crystal	symmetry	case	functional	remark	result	observed
K2Ca2PAs	P4mm	neutral Ca vacancy, 24-atom cell, from the pure elements	SevenNet-l3i5 (machine-learned potential)	-	ΔEf 2.77 eV	-
CoGa2Al6(10-10) surface	P-62m, hexagonal	17.8 Å thick	r2SCAN+rVV10	-	specific surface energy 1.14 J/m2	-
YAgSn(10-10) surface	P63mc, hexagonal	16.2 Å thick	DFT-r2SCAN	-	specific surface energy 1.37 J/m2	-
CdHg2Te3	Pm	Tl substituting for Hg (site 3 of 4), 1 in 8	DFT-HSE06	doubtful: it includes the strain energy of another functional's geometry	substitution energy E_sub 0.71 eV	-
Ca2CdAs2	Cmc21, orthorhombic	-	r2SCAN+D3(BJ)	-	calculated widest gap in the density of states around EF 1.347 eV; calculated gap between the highest occupied and lowest unoccupied levels 1.347 eV	band gap 1.0 eV (UV/vis absorption)
ScMnGe	P4/nmm	(001) surface, 20.2 Å film	DFT-PBEsol	-	net magnetic moment μ 0.70 μB per atom	-
Pd4AuSn	C2/m, monoclinic	-	DFT-PBEsol	-	θD^el 257.9 K	-
Mo6CuPt	Pm-3, cubic	-	GAM	-	Hill-averaged shear modulus GH 118.7 GPa; Hill-averaged Young's modulus 305.6 GPa; highest Γ-point phonon frequency of the simulation cell 269.1 cm⁻¹; Mo3Pt–Mo3Cu mixing energy (Pm-3n endmembers as reference) -9.349 meV atom⁻¹; Voigt-Reuss-Hill Poisson ratio ν_VRH 0.287; polycrystalline longitudinal sound velocity 5.918 km s⁻¹	-
ordered Na0.8Li0.2I	Immm, orthorhombic	-	DFT-r2SCAN	-	lattice constant a 4.492 Å; b 6.402 Å; unit-cell edge length c 22.58 Å	-
FeSi-type PdAl	-	Co-on-Pd substitution (Co_Pd), sublattice concentration 1/16	r2SCAN+rVV10	-	substitution energy E_sub 1.52 eV	-
CaMgIn(001) surface	Pnma, orthorhombic	13.1 Å thick	r2SCAN+SOC	doubtful: it includes the strain energy of another functional's geometry	specific surface energy 0.83 J/m2	-
Ge9C	R3m	(11-20) surface, 3.9 Å film	DFT (LDA)	-	calculated lowest direct band-gap energy E_dir 0.755 eV	-
GaSn2Bi	I-42d, tetragonal	-	DFT-r2SCAN	doubtful: it includes the strain energy of another functional's geometry	formation energy per atom 0.04 eV/atom	-
Hg4SSeTe2	I-42m	-	DFT (LDA)	-	calculated gap between the highest occupied and lowest unoccupied levels 0.000 eV	-
Y7RuI12	R-3, rhombohedral	-	HSEsol	-	highest spin magnetic moment among all atomic sites 0.078 μ_B	-
MgHg2S3(010) surface	Imm2, orthorhombic	18.4 Å thick	DFT-r2SCAN	-	electron affinity χ 5.05 eV	-